Calculated properties

compound & space group & theory & electron-phonon coupling strength & observed \\
\hline
LaNiSi & I4₁md & linear response in PBEsol & 0.67 & electron–phonon coupling constant = 0.48 (polycrystal, by McMillan's formula, from Tc and the calorimetric Debye temperature) \\
ScHfBeAl3 & R-3m & linear response in PBEsol & 0.36 & - \\